DFT results

VFe2B4 (space group Immm) by r2SCAN meta-GGA => B0 243 GPa
alpha-B2O3 (space group P3121) by r2SCAN meta-GGA => B0 51 GPa [measured: B2O3 (Cmc21): bulk modulus = 169 GPa (powder, synchrotron X-ray diffraction in a diamond anvil cell)]
Gd3GaO (space group Pm-3m) by r2SCAN meta-GGA => B0 85 GPa
Li2ZrS3 (space group C2/m) by r2SCAN+D4 => B0 52 GPa